C4N2S2BrCl (Pnma): theory against experiment

Volume. Measurements give 18.59 Å³/atom (100 K, diffraction). Calculations give 18.04 Å³/atom with r2SCAN+rVV10.